Relaxed structures from a DFT study of C on Zn's site in ZnSe (F-43m)

They can include metastable forms and reference structures, such as a clean host or a free molecule. Learned potentials proposed many of the starting structures, and made any amorphous part.

A periodic cell (CSe27Zn26, charge -2), relaxed in r2SCAN with forces of up to 0.13 eV/Å left:
54
Lattice="-8.4998 0 8.4998 0 8.4998 8.4998 -8.4998 8.4998 0" pbc="T T T"
Zn -5.971 8.585 3.047
Se -9.93 9.903 4.228
Se -4.286 4.263 4.252
Se -7.222 6.984 4.354
Zn -2.78 2.865 5.596
Zn -5.672 5.71 5.676
Zn -8.602 8.493 5.71
Zn -5.689 11.364 5.686
Se -7.219 4.368 7.005
Se -12.7 9.941 6.955
Se -10.044 7.092 7.137
Se -4.271 7.085 7.118
Se -7.135 9.911 7.099
Se -9.958 12.771 7.092
Zn -5.632 3.065 8.21
Zn -8.601 5.698 8.546
Zn -5.692 8.522 8.52
Zn -8.548 11.364 8.508
Zn -11.5 8.515 8.559
Zn -11.293 14.252 8.596
Se -15.228 9.523 8.856
Se -7.137 7.099 9.937
Se -9.981 9.912 9.918
Se -4.285 9.92 9.95
Se -12.806 12.743 9.876
Se -7.141 12.769 9.937
Se -9.86 15.662 9.885
Se -9.923 4.205 9.959
Se -12.883 7.116 10.014
C -15.635 9.835 10.582
Zn -16.873 11.197 11.25
Zn -11.386 5.691 11.291
Zn -5.718 5.654 11.335
Zn -11.44 11.301 11.338
Zn -5.725 11.351 11.338
Zn -8.66 14.177 11.319
Zn -11.317 16.939 11.295
Zn -8.559 8.525 11.377
Se -15.612 12.72 12.737
Se -12.78 15.561 12.727
Se -9.979 7.084 12.757
Se -12.791 9.886 12.815
Se -7.126 9.931 12.781
Se -10.013 12.7 12.761
Zn -8.505 5.661 14.134
Zn -8.646 11.267 14.238
Zn -11.412 14.14 14.182
Zn -14.227 16.93 14.171
Zn -11.298 8.573 14.259
Se -15.651 15.535 15.511
Se -12.794 12.741 15.644
Se -9.877 9.834 15.71
Zn -11.311 11.291 16.96
Zn -14.249 14.253 16.973

A periodic cell (CSe64Zn63, charge -2), relaxed in r2SCAN:
128
Lattice="-11.333 0 11.333 0 11.333 11.333 -11.333 11.333 0" pbc="T T T"
Zn -5.642 2.822 2.825
Zn -8.514 5.686 2.83
Zn -8.764 11.386 3.074
Se -4.226 4.247 4.24
Se -12.731 12.739 4.243
Se -7.072 7.08 4.251
Se -9.995 9.777 4.383
Zn -5.637 5.678 5.645
Zn -14.121 14.153 5.63
Zn -8.506 2.829 5.686
Zn -8.469 8.47 5.708
Zn -11.378 11.316 5.684
Zn -5.638 11.334 5.698
Se -15.543 12.743 7.047
Se -7.061 4.27 7.063
Se -9.932 7.09 7.088
Se -4.237 7.087 7.086
Se -12.79 9.904 7.126
Se -7.062 9.908 7.113
Se -9.92 12.741 7.086
Se -12.744 15.583 7.084
Zn -5.597 2.852 8.434
Zn -8.467 5.725 8.46
Zn -11.348 8.498 8.519
Zn -5.616 8.524 8.536
Zn -14.205 11.326 8.536
Zn -8.494 11.341 8.503
Zn -11.327 14.169 8.499
Zn -14.137 17.021 8.514
Se -9.987 4.387 9.794
Se -18.337 12.764 9.798
Se -12.777 7.089 9.935
Se -7.057 7.094 9.928
Se -9.915 9.916 9.926
Se -4.207 9.919 9.946
Se -12.755 12.749 9.923
Se -7.075 12.744 9.932
Se -15.568 15.592 9.915
Se -9.917 15.583 9.926
Se -12.743 18.433 9.921
Se -15.636 9.932 9.96
Zn -8.45 3.045 11.037
Zn -16.992 5.667 11.335
Zn -14.202 8.509 11.34
Zn -8.49 8.504 11.343
Zn -19.878 8.59 11.299
Zn -11.338 11.336 11.343
Zn -5.623 11.34 11.348
Zn -14.173 14.169 11.346
Zn -8.493 14.173 11.338
Zn -11.33 17.033 11.34
Zn -11.365 5.672 11.364
Zn -17.115 11.338 11.386
Zn -16.978 17.006 11.358
Zn -14.062 19.917 11.425
Se -20.886 12.361 11.738
Se -15.6 12.742 12.747
Se -18.444 15.565 12.713
Se -15.556 18.425 12.748
Se -12.624 21.341 12.697
Se -12.68 4.183 12.778
Se -15.583 7.078 12.77
Se -9.916 7.09 12.756
Se -12.759 9.918 12.756
Se -7.07 9.917 12.757
Se -18.521 9.967 12.84
Se -9.915 12.748 12.759
Se -4.214 12.746 12.767
Se -12.751 15.584 12.758
Se -7.08 15.582 12.763
Se -9.917 18.431 12.759
C -21.239 12.684 13.472
Zn -14.12 5.629 14.13
Zn -17.047 8.541 14.127
Zn -22.477 14.048 14.131
Zn -11.426 19.853 14.13
Zn -14.08 22.594 14.12
Zn -11.334 8.506 14.178
Zn -14.179 11.342 14.177
Zn -8.492 11.331 14.177
Zn -17.048 14.129 14.162
Zn -11.339 14.171 14.179
Zn -19.839 16.988 14.167
Zn -14.185 16.991 14.185
Zn -16.975 19.827 14.169
Se -12.752 7.077 15.577
Se -15.591 9.911 15.579
Se -9.915 9.92 15.593
Se -18.407 12.73 15.641
Se -12.751 12.747 15.593
Se -7.079 12.754 15.587
Se -21.226 15.596 15.613
Se -15.617 15.558 15.573
Se -9.914 15.582 15.592
Se -18.404 18.402 15.57
Se -12.772 18.389 15.602
Se -15.567 21.246 15.577
Zn -14.158 8.517 16.997
Zn -11.33 11.339 17.039
Zn -19.813 14.18 17.018
Zn -14.185 14.167 17.008
Zn -22.656 16.997 16.991
Zn -17.002 16.992 17.009
Zn -11.346 16.991 17.011
Zn -19.82 19.82 16.995
Zn -14.18 19.823 17.005
Zn -16.984 22.657 16.985
Se -12.756 9.913 18.42
Se -15.559 12.737 18.447
Se -9.909 12.757 18.44
Se -12.762 15.575 18.416
Se -21.231 18.388 18.391
Se -15.589 18.406 18.431
Se -18.389 21.233 18.39
Se -18.4 15.583 18.451
Zn -14.174 16.982 19.842
Zn -22.616 19.829 19.815
Zn -17.013 19.825 19.849
Zn -19.86 22.581 19.844
Zn -14.083 11.399 19.916
Zn -11.421 14.1 19.888
Zn -16.97 14.165 19.852
Zn -19.823 17.016 19.852
Se -21.292 21.222 21.201
Se -12.651 12.667 21.345
Se -15.562 15.569 21.283
Se -18.416 18.42 21.282
Zn -14.078 14.104 22.616

A periodic cell (CSe27Zn26, charge -1, net moment 1 μB), relaxed in r2SCAN with forces of up to 0.15 eV/Å left:
54
Lattice="-8.4998 0 8.4998 0 8.4998 8.4998 -8.4998 8.4998 0" pbc="T T T"
Zn -2.876 5.67 2.799
Zn -5.861 8.62 2.908
Zn -8.422 11.175 2.9
Se -4.294 4.254 4.246
Se -7.182 7.069 4.275
Se -9.972 9.87 4.276
Zn -2.821 2.863 5.629
Zn -5.694 5.728 5.63
Zn -0.021 5.669 5.684
Zn -8.571 8.487 5.717
Zn -2.844 8.505 5.706
Zn -5.675 11.356 5.712
Se -7.161 4.311 7.012
Se -12.736 9.906 7.013
Se -9.988 7.057 7.141
Se -4.286 7.069 7.108
Se -7.123 9.911 7.103
Se -9.968 12.758 7.109
Zn -5.489 3.08 8.231
Zn -5.69 8.513 8.518
Zn -2.815 11.291 8.498
Zn -8.534 11.36 8.511
Zn -5.733 14.212 8.479
Zn -8.56 5.651 8.559
Zn -11.416 8.502 8.55
Zn -11.301 14.253 8.591
Se -15.738 9.697 8.788
Se -7.124 7.081 9.94
Se -9.96 9.917 9.928
Se -4.284 9.908 9.949
Se -12.785 12.75 9.932
Se -7.133 12.766 9.938
Se -9.879 15.677 9.87
Se -9.896 4.172 9.981
Se -12.859 7.131 9.973
C -15.668 9.875 10.532
Zn -5.723 11.338 11.332
Zn -8.634 14.215 11.287
Zn -11.339 16.921 11.296
Zn -5.731 5.66 11.365
Zn -8.545 8.509 11.367
Zn -11.381 11.316 11.36
Se -9.964 7.061 12.746
Se -12.788 9.91 12.787
Se -7.123 9.918 12.777
Se -15.611 12.72 12.78
Se -9.975 12.749 12.751
Se -12.78 15.552 12.752
Zn -8.64 11.286 14.183
Zn -11.394 14.143 14.194
Zn -14.241 16.917 14.163
Se -9.943 9.86 15.622
Se -15.635 15.553 15.565
Se -12.77 12.737 15.651

A periodic cell (CSe64Zn63, charge -1, net moment 1 μB), relaxed in r2SCAN:
128
Lattice="-11.333 0 11.333 0 11.333 11.333 -11.333 11.333 0" pbc="T T T"
Zn -8.657 11.445 2.904
Zn -11.22 14.016 2.897
Se -4.242 4.247 4.232
Se -7.087 7.091 4.232
Se -9.956 9.885 4.274
Se -12.78 12.716 4.271
Zn -2.821 2.837 5.647
Zn -5.654 5.683 5.633
Zn -8.499 8.515 5.648
Zn -0.001 5.664 5.664
Zn -11.354 11.319 5.677
Zn -5.661 11.328 5.669
Se -7.073 4.266 7.058
Se -9.928 7.101 7.061
Se -4.25 7.082 7.076
Se -12.768 9.902 7.111
Se -7.081 9.912 7.085
Se -15.566 12.746 7.062
Se -9.919 12.745 7.086
Se -12.753 15.585 7.083
Zn -5.62 2.859 8.447
Zn -8.485 5.718 8.448
Zn -2.817 5.693 8.508
Zn -11.341 8.492 8.513
Zn -5.643 8.517 8.508
Zn -14.182 11.331 8.514
Zn -8.495 11.337 8.501
Zn -11.331 14.173 8.498
Se -9.939 4.309 9.826
Se -18.358 12.731 9.822
Se -12.751 7.062 9.932
Se -7.075 7.085 9.912
Se -15.607 9.916 9.933
Se -9.916 9.914 9.921
Se -4.233 9.91 9.922
Se -12.752 12.749 9.92
Se -7.079 12.742 9.924
Se -15.579 15.593 9.913
Se -9.921 15.585 9.921
Se -12.753 18.431 9.919
Zn -8.279 3.061 11.047
Zn -5.632 5.704 11.338
Zn -14.179 8.492 11.333
Zn -8.492 8.503 11.336
Zn -11.336 11.334 11.337
Zn -5.633 11.335 11.335
Zn -14.166 14.177 11.335
Zn -8.497 14.172 11.331
Zn -11.331 17.035 11.332
Zn -11.345 5.635 11.364
Zn -17.039 11.327 11.363
Zn -14.086 19.915 11.401
Se -21.387 12.539 11.626
Se -9.918 7.08 12.744
Se -12.754 9.911 12.749
Se -15.584 12.745 12.743
Se -18.407 15.588 12.747
Se -12.749 15.588 12.75
Se -15.567 18.433 12.749
Se -9.921 18.437 12.748
Se -12.659 21.345 12.68
Se -12.675 4.157 12.781
Se -15.586 7.078 12.758
Se -7.078 9.916 12.752
Se -18.508 9.988 12.779
Se -9.918 12.748 12.752
Se -4.23 12.744 12.754
Se -7.084 15.584 12.751
C -21.276 12.728 13.362
Zn -14.125 5.622 14.124
Zn -17.046 8.543 14.124
Zn -5.654 14.154 14.147
Zn -8.519 17.019 14.146
Zn -11.419 19.884 14.102
Zn -14.118 22.583 14.107
Zn -8.525 5.665 14.173
Zn -11.335 8.496 14.17
Zn -14.17 11.332 14.171
Zn -8.497 11.332 14.169
Zn -16.998 14.142 14.171
Zn -11.338 14.172 14.168
Zn -14.171 17.006 14.171
Zn -16.994 19.832 14.172
Se -12.751 7.065 15.569
Se -15.594 9.909 15.57
Se -9.918 9.911 15.583
Se -12.751 12.745 15.583
Se -18.411 12.755 15.603
Se -7.082 12.752 15.583
Se -21.238 15.579 15.605
Se -15.596 15.578 15.575
Se -9.917 15.587 15.582
Se -18.416 18.397 15.574
Se -12.76 18.418 15.578
Se -15.581 21.241 15.581
Zn -14.162 8.501 16.987
Zn -11.335 11.33 17.017
Zn -5.66 11.329 16.984
Zn -19.817 14.178 17.025
Zn -14.18 14.163 16.998
Zn -8.512 14.162 17.001
Zn -17.003 16.995 17.008
Zn -11.347 17.007 16.983
Zn -19.833 19.819 16.995
Zn -14.174 19.827 16.997
Se -12.755 9.901 18.404
Se -15.585 12.741 18.413
Se -9.915 12.75 18.421
Se -18.402 15.582 18.442
Se -12.76 15.592 18.395
Se -21.242 18.396 18.401
Se -15.584 18.408 18.422
Se -18.399 21.234 18.39
Zn -11.427 14.113 19.829
Zn -16.977 14.161 19.848
Zn -19.829 17.011 19.843
Zn -14.176 16.983 19.838
Zn -22.636 19.838 19.837
Zn -17.012 19.821 19.836
Zn -19.881 22.571 19.817
Zn -14.135 11.352 19.855
Se -21.282 21.24 21.232
Se -12.727 12.7 21.261
Se -15.569 15.571 21.271
Se -18.412 18.414 21.266
Zn -14.106 14.115 22.627
Zn -19.872 19.884 22.619
Zn -16.994 16.995 22.661

A periodic cell (CSe27Zn26, charge -2, net moment 2 μB), relaxed in r2SCAN with forces of up to 0.13 eV/Å left:
54
Lattice="-8.4998 0 8.4998 0 8.4998 8.4998 -8.4998 8.4998 0" pbc="T T T"
Zn -8.478 11.202 2.935
Zn -5.874 8.659 2.966
Se -4.289 4.274 4.23
Se -7.167 7.045 4.296
Se -10.011 9.872 4.299
Zn -2.837 2.876 5.632
Zn -5.692 5.711 5.659
Zn -8.578 8.479 5.696
Zn -2.823 8.544 5.723
Se -7.132 4.305 7.026
Se -12.713 9.9 6.96
Se -9.985 7.046 7.139
Se -4.276 7.077 7.105
Se -7.128 9.913 7.087
Se -9.964 12.772 7.093
Zn -5.598 2.898 8.328
Zn -8.55 5.623 8.54
Zn -11.433 8.507 8.516
Zn -5.689 8.515 8.506
Zn -8.54 11.367 8.497
Zn -11.307 14.241 8.593
Se -15.627 9.662 8.927
Se -7.121 7.075 9.92
Se -9.96 9.913 9.911
Se -4.285 9.914 9.941
Se -12.797 12.723 9.889
Se -7.129 12.772 9.921
Se -9.875 15.67 9.862
Se -9.921 4.184 9.978
Se -12.873 7.151 9.966
C -15.716 9.908 10.726
Zn -5.721 5.63 11.334
Zn -11.386 5.705 11.277
Zn -11.385 11.333 11.339
Zn -5.723 11.347 11.329
Zn -8.623 14.223 11.291
Zn -11.33 16.923 11.288
Zn -8.542 8.508 11.352
Se -9.97 7.08 12.74
Se -9.962 12.738 12.745
Se -12.779 15.536 12.72
Se -12.752 9.925 12.799
Se -7.121 9.917 12.762
Se -15.616 12.742 12.777
Zn -8.505 5.68 14.16
Zn -8.614 11.297 14.211
Zn -14.176 11.367 14.186
Zn -11.388 14.14 14.175
Zn -14.228 16.91 14.155
Se -15.645 15.549 15.522
Se -9.915 9.86 15.629
Se -12.772 12.744 15.642
Zn -14.245 14.243 16.948
Zn -11.305 11.285 16.967

A periodic cell (CSe27Zn26, charge -1, net moment 1 μB), relaxed in HSE06:
54
Lattice="-8.4998 0 8.4998 0 8.4998 8.4998 -8.4998 8.4998 0" pbc="T T T"
Zn -5.855 8.613 2.906
Zn -8.431 11.185 2.907
Se -4.29 4.257 4.242
Se -7.179 7.064 4.274
Se -9.978 9.872 4.279
Zn -2.833 2.861 5.638
Zn -5.692 5.718 5.639
Zn -0.016 5.684 5.692
Zn -8.569 8.485 5.717
Zn -2.837 8.512 5.714
Zn -5.678 11.356 5.711
Se -7.166 4.297 7.02
Se -12.751 9.894 7.02
Se -9.985 7.057 7.141
Se -4.285 7.071 7.107
Se -7.125 9.909 7.104
Se -9.966 12.757 7.102
Zn -5.476 3.085 8.236
Zn -5.688 8.513 8.52
Zn -2.808 11.283 8.487
Zn -8.535 11.359 8.511
Zn -8.561 5.643 8.561
Zn -11.413 8.498 8.552
Zn -11.292 14.255 8.582
Se -15.759 9.69 8.798
Se -7.124 7.078 9.933
Se -9.956 9.912 9.927
Se -4.278 9.909 9.945
Se -12.771 12.761 9.935
Se -7.132 12.767 9.933
Se -9.867 15.692 9.853
Se -9.9 4.167 9.984
Se -12.869 7.132 9.969
C -15.67 9.877 10.519
Zn -11.376 5.675 11.293
Zn -5.721 11.337 11.329
Zn -8.636 14.215 11.28
Zn -11.335 16.92 11.292
Zn -5.73 5.662 11.362
Zn -8.544 8.504 11.364
Zn -11.376 11.314 11.358
Se -9.967 7.064 12.748
Se -12.785 9.911 12.786
Se -7.123 9.918 12.769
Se -15.615 12.729 12.781
Se -9.974 12.751 12.752
Se -12.78 15.555 12.75
Zn -5.752 8.412 14.164
Zn -8.643 11.277 14.182
Zn -11.395 14.143 14.194
Se -9.915 9.84 15.641
Se -15.659 15.585 15.588
Se -12.77 12.737 15.651
Zn -14.244 14.218 16.968

A periodic cell (CSe27Zn26, charge -2), relaxed in HSE06:
54
Lattice="-8.4998 0 8.4998 0 8.4998 8.4998 -8.4998 8.4998 0" pbc="T T T"
Zn -5.965 8.568 3.049
Se -4.281 4.263 4.246
Se -9.929 9.907 4.227
Se -7.228 6.974 4.355
Zn -2.793 2.854 5.602
Zn -5.666 5.706 5.677
Zn -8.603 8.491 5.709
Zn -5.685 11.364 5.69
Se -7.229 4.373 6.995
Se -12.726 9.934 6.968
Se -10.045 7.093 7.138
Se -4.266 7.089 7.118
Se -7.137 9.912 7.096
Se -9.957 12.77 7.085
Zn -5.645 3.069 8.213
Zn -8.603 5.696 8.546
Zn -5.693 8.523 8.519
Zn -8.551 11.361 8.508
Zn -11.506 8.515 8.559
Zn -11.29 14.25 8.593
Se -15.223 9.514 8.876
Se -7.137 7.099 9.934
Se -9.987 9.914 9.917
Se -4.278 9.922 9.944
Se -12.807 12.749 9.876
Se -7.141 12.767 9.931
Se -9.85 15.676 9.865
Se -9.917 4.195 9.961
Se -12.893 7.122 10.014
C -15.63 9.832 10.587
Zn -11.384 5.69 11.281
Zn -5.717 5.658 11.337
Zn -16.866 11.204 11.257
Zn -11.444 11.304 11.338
Zn -5.725 11.349 11.336
Zn -8.664 14.178 11.307
Zn -11.31 16.939 11.291
Zn -8.563 8.522 11.371
Se -15.611 12.73 12.744
Se -12.776 15.566 12.727
Se -9.981 7.08 12.755
Se -12.789 9.884 12.815
Se -7.13 9.929 12.772
Se -10.014 12.704 12.757
Zn -8.496 5.676 14.146
Zn -8.65 11.262 14.233
Zn -11.411 14.141 14.181
Zn -14.237 16.926 14.169
Zn -11.291 8.576 14.263
Se -15.667 15.568 15.539
Se -12.787 12.742 15.649
Se -9.846 9.812 15.723
Zn -11.298 11.282 16.953
Zn -14.254 14.257 16.97

A periodic cell (CSe27Zn26, charge -2, net moment 2 μB), relaxed in HSE06 with forces of up to 0.10 eV/Å left:
54
Lattice="-8.4998 0 8.4998 0 8.4998 8.4998 -8.4998 8.4998 0" pbc="T T T"
Zn -8.475 11.204 2.932
Zn -5.866 8.652 2.959
Se -4.288 4.272 4.23
Se -7.168 7.043 4.291
Se -10.011 9.873 4.296
Zn -2.844 2.869 5.638
Zn -5.694 5.704 5.661
Zn -8.574 8.48 5.693
Se -7.142 4.293 7.024
Se -12.725 9.892 6.971
Se -9.981 7.049 7.134
Se -4.272 7.078 7.102
Se -7.127 9.912 7.088
Se -9.966 12.773 7.089
Zn -5.608 2.894 8.328
Zn -8.55 5.623 8.538
Zn -11.432 8.502 8.518
Zn -5.688 8.514 8.507
Zn -8.54 11.366 8.495
Zn -11.307 14.24 8.594
Se -15.643 9.644 8.932
Se -9.865 15.687 9.841
Se -7.123 7.076 9.922
Se -9.961 9.913 9.908
Se -4.277 9.914 9.936
Se -12.8 12.725 9.89
Se -7.13 12.774 9.918
Se -9.917 4.182 9.979
Se -12.88 7.152 9.966
C -15.702 9.914 10.713
Zn -5.721 5.632 11.336
Zn -11.387 5.701 11.269
Zn -11.387 11.331 11.339
Zn -5.721 11.345 11.324
Zn -8.628 14.228 11.282
Zn -11.324 16.922 11.283
Zn -8.545 8.508 11.354
Se -9.973 7.077 12.742
Se -9.962 12.742 12.742
Se -12.776 15.54 12.72
Se -12.751 9.922 12.803
Se -7.12 9.919 12.759
Se -15.621 12.748 12.779
Zn -8.499 5.694 14.173
Zn -11.312 8.551 14.232
Zn -8.624 11.287 14.209
Zn -14.178 11.368 14.186
Zn -11.388 14.14 14.176
Zn -14.233 16.908 14.156
Se -15.659 15.584 15.55
Se -12.771 12.745 15.643
Se -9.889 9.842 15.656
Zn -14.249 14.247 16.946
Zn -11.298 11.282 16.963

A periodic cell (CSe27Zn26, charge -1, net moment 1 μB), relaxed in DD-RSH-CAM with forces of up to 0.12 eV/Å left:
54
Lattice="-8.4998 0 8.4998 0 8.4998 8.4998 -8.4998 8.4998 0" pbc="T T T"
Zn -5.844 8.601 2.901
Zn -8.443 11.195 2.901
Se -4.29 4.259 4.242
Se -7.181 7.065 4.271
Se -9.979 9.871 4.277
Zn -2.836 2.858 5.636
Zn -5.695 5.716 5.637
Zn -0.023 5.683 5.693
Zn -8.569 8.483 5.717
Zn -2.834 8.507 5.719
Zn -5.676 11.354 5.712
Se -7.169 4.297 7.019
Se -12.754 9.894 7.021
Se -9.986 7.058 7.142
Se -4.288 7.067 7.109
Se -7.125 9.91 7.102
Se -9.972 12.755 7.104
Zn -5.483 3.081 8.249
Zn -11.413 8.5 8.55
Zn -5.689 8.512 8.519
Zn -2.805 11.273 8.487
Zn -8.534 11.358 8.511
Zn -5.751 14.219 8.467
Zn -8.559 5.643 8.559
Zn -11.283 14.264 8.585
Se -15.76 9.684 8.799
Se -9.845 15.716 9.835
Se -7.124 7.081 9.933
Se -9.955 9.914 9.926
Se -4.28 9.91 9.947
Se -12.764 12.769 9.939
Se -7.132 12.767 9.935
Se -9.902 4.168 9.981
Se -12.871 7.133 9.965
C -15.668 9.879 10.514
Zn -11.379 5.672 11.289
Zn -5.721 11.337 11.332
Zn -8.637 14.221 11.273
Zn -11.33 16.92 11.286
Zn -5.731 5.662 11.363
Zn -8.542 8.505 11.365
Zn -11.376 11.313 11.36
Se -9.97 7.063 12.742
Se -12.777 15.557 12.748
Se -12.783 9.908 12.787
Se -7.122 9.92 12.772
Se -15.616 12.73 12.782
Se -9.972 12.753 12.75
Zn -8.645 11.273 14.188
Zn -11.395 14.142 14.194
Zn -14.253 16.91 14.168
Se -15.675 15.593 15.595
Se -9.902 9.82 15.656
Se -12.769 12.737 15.654

A periodic cell (CSe27Zn26, charge -2), relaxed in DD-RSH-CAM with forces of up to 0.11 eV/Å left:
54
Lattice="-8.4998 0 8.4998 0 8.4998 8.4998 -8.4998 8.4998 0" pbc="T T T"
Zn -5.95 8.552 3.037
Se -4.282 4.264 4.247
Se -9.926 9.909 4.223
Se -7.231 6.972 4.354
Zn -2.792 2.856 5.599
Zn -5.666 5.704 5.678
Zn -8.604 8.49 5.708
Zn -5.685 11.363 5.689
Se -7.234 4.375 6.998
Se -12.727 9.938 6.964
Se -10.052 7.099 7.14
Se -4.267 7.089 7.119
Se -7.137 9.912 7.093
Se -9.96 12.77 7.087
Zn -5.648 3.063 8.22
Zn -8.604 5.702 8.545
Zn -5.693 8.523 8.519
Zn -8.55 11.359 8.507
Zn -11.515 8.52 8.561
Zn -11.279 14.26 8.595
Se -15.221 9.496 8.88
Se -9.826 15.699 9.85
Se -7.137 7.101 9.936
Se -9.987 9.915 9.915
Se -4.28 9.924 9.945
Se -12.8 12.757 9.876
Se -7.142 12.767 9.931
Se -9.922 4.2 9.955
Se -12.896 7.12 10.018
C -15.632 9.83 10.583
Zn -16.88 11.212 11.247
Zn -11.385 5.687 11.282
Zn -5.715 5.658 11.337
Zn -11.446 11.302 11.337
Zn -5.725 11.35 11.337
Zn -8.666 14.179 11.302
Zn -11.304 16.939 11.284
Zn -8.563 8.524 11.371
Se -15.613 12.728 12.74
Se -12.772 15.568 12.725
Se -9.985 7.083 12.752
Se -12.785 9.881 12.817
Se -7.13 9.933 12.773
Se -10.013 12.701 12.758
Zn -8.504 5.673 14.143
Zn -8.649 11.254 14.243
Zn -11.41 14.139 14.181
Zn -14.24 16.927 14.172
Zn -11.284 8.576 14.273
Se -15.683 15.573 15.541
Se -9.827 9.793 15.745
Se -12.788 12.743 15.652
Zn -11.296 11.272 16.952
Zn -14.262 14.26 16.97

A periodic cell (CSe27Zn26, charge -2, net moment 2 μB), relaxed in DD-RSH-CAM with forces of up to 0.13 eV/Å left:
54
Lattice="-8.4998 0 8.4998 0 8.4998 8.4998 -8.4998 8.4998 0" pbc="T T T"
Zn -8.489 11.214 2.932
Zn -5.856 8.643 2.953
Se -4.287 4.275 4.227
Se -7.167 7.042 4.289
Se -10.015 9.872 4.297
Zn -2.847 2.873 5.637
Zn -5.693 5.702 5.661
Zn -8.573 8.479 5.691
Se -7.142 4.292 7.026
Se -12.728 9.892 6.97
Se -9.982 7.05 7.135
Se -4.273 7.077 7.104
Se -7.126 9.913 7.085
Se -9.97 12.773 7.091
Zn -5.614 2.886 8.338
Zn -8.548 5.623 8.538
Zn -11.433 8.503 8.517
Zn -5.688 8.514 8.507
Zn -8.539 11.365 8.493
Zn -11.298 14.249 8.597
Se -15.651 9.625 8.943
Se -9.842 15.711 9.822
Se -7.123 7.078 9.922
Se -9.96 9.914 9.906
Se -4.279 9.916 9.937
Se -12.794 12.73 9.89
Se -7.13 12.774 9.919
Se -9.921 4.184 9.975
Se -12.883 7.155 9.963
C -15.706 9.916 10.717
Zn -5.72 5.631 11.335
Zn -11.39 5.701 11.264
Zn -11.386 11.331 11.34
Zn -5.721 11.346 11.326
Zn -8.629 14.234 11.274
Zn -11.318 16.922 11.275
Zn -8.544 8.509 11.354
Se -9.978 7.077 12.736
Se -9.959 12.744 12.741
Se -12.773 15.541 12.717
Se -12.747 9.92 12.805
Se -7.12 9.921 12.761
Se -15.621 12.75 12.779
Zn -8.508 5.693 14.172
Zn -11.307 8.547 14.237
Zn -8.625 11.28 14.216
Zn -14.176 11.367 14.186
Zn -11.388 14.139 14.176
Zn -14.236 16.907 14.158
Se -12.771 12.746 15.647
Se -15.674 15.59 15.552
Se -9.875 9.824 15.671
Zn -14.257 14.249 16.945
Zn -11.295 11.273 16.962

A periodic cell (CSe27Zn26, net moment 2 μB), relaxed in HSE06:
54
Lattice="-8.4998 0 8.4998 0 8.4998 8.4998 -8.4998 8.4998 0" pbc="T T T"
Zn -2.88 5.669 2.793
Zn -5.837 8.616 2.914
Zn -8.427 11.22 2.916
Se -4.293 4.252 4.242
Se -7.168 7.07 4.28
Se -9.962 9.889 4.293
Zn -2.853 2.857 5.637
Zn -5.693 5.706 5.636
Zn -0.05 5.666 5.655
Zn -8.567 8.477 5.728
Zn -2.839 8.518 5.706
Zn -5.671 11.356 5.708
Se -7.171 4.293 7.016
Se -12.758 9.89 7.031
Se -9.981 7.061 7.145
Se -4.292 7.075 7.092
Se -7.118 9.914 7.094
Se -9.966 12.744 7.093
Zn -5.487 3.088 8.228
Zn -2.848 5.699 8.511
Zn -5.701 8.504 8.51
Zn -8.539 11.339 8.507
Zn -5.711 14.199 8.497
Zn -8.559 5.639 8.56
Zn -11.411 8.493 8.556
Se -15.778 9.692 8.827
Se -7.127 7.083 9.927
Se -9.957 9.91 9.925
Se -4.291 9.925 9.921
Se -12.786 12.746 9.941
Se -7.125 12.747 9.927
Se -9.982 15.575 9.95
Se -9.899 4.169 9.983
Se -12.868 7.135 9.976
C -15.668 9.888 10.545
Zn -5.735 5.674 11.344
Zn -2.878 8.541 11.331
Zn -5.718 11.334 11.344
Zn -8.557 14.162 11.328
Zn -8.549 8.496 11.36
Zn -11.367 11.309 11.356
Se -9.978 7.067 12.742
Se -12.778 9.919 12.786
Se -7.136 9.914 12.771
Se -15.596 12.746 12.783
Se -9.969 12.734 12.768
Se -12.781 15.562 12.756
Zn -5.763 8.464 14.174
Zn -8.638 11.261 14.207
Zn -11.373 14.152 14.199
Se -12.762 12.745 15.641
Se -15.643 15.521 15.567
Se -9.912 9.807 15.664
Zn -11.293 11.298 16.976

A periodic cell (CSe27Zn26), relaxed in HSE06 with forces of up to 0.13 eV/Å left:
54
Lattice="-8.4998 0 8.4998 0 8.4998 8.4998 -8.4998 8.4998 0" pbc="T T T"
Zn -5.7 5.682 0.026
Zn -2.83 2.827 0.063
Zn -2.873 5.687 2.85
Zn -5.851 8.624 2.867
Zn -8.46 11.186 2.917
Se -7.181 7.095 4.245
Se -4.293 4.253 4.262
Se -9.976 9.857 4.28
Zn -2.833 2.853 5.645
Zn -5.699 5.737 5.624
Zn -8.565 8.482 5.726
Zn -2.844 8.476 5.726
Zn -5.683 11.349 5.731
Zn -8.538 14.171 5.721
Se -7.164 4.298 7.035
Se -12.755 9.881 7.048
Se -9.981 7.05 7.142
Se -4.285 7.066 7.117
Se -7.126 9.904 7.112
Se -9.971 12.75 7.118
Zn -5.438 3.116 8.196
Zn -5.689 8.518 8.524
Zn -8.525 11.352 8.518
Zn -8.559 5.658 8.571
Zn -11.386 8.489 8.561
Zn -11.317 14.226 8.594
Se -16.002 9.513 8.679
Se -7.116 7.081 9.941
Se -9.948 9.913 9.936
Se -7.127 12.761 9.946
Se -9.889 15.666 9.855
Se -9.896 4.194 10.013
Se -12.847 7.134 9.985
Se -4.277 9.905 9.957
Se -12.794 12.739 9.955
C -15.764 9.843 10.323
Zn -5.715 11.335 11.336
Zn -8.631 14.211 11.28
Zn -11.34 16.912 11.295
Zn -5.744 5.66 11.371
Zn -8.53 8.511 11.358
Zn -11.369 11.304 11.361
Se -9.977 12.757 12.749
Se -9.938 7.081 12.78
Se -12.792 9.909 12.789
Se -7.114 9.915 12.778
Se -15.62 12.712 12.788
Se -12.777 15.546 12.752
Zn -5.721 8.429 14.147
Zn -8.598 11.324 14.141
Zn -11.391 14.145 14.203
Se -15.593 15.569 15.611
Se -9.899 9.919 15.659
Se -12.759 12.732 15.658
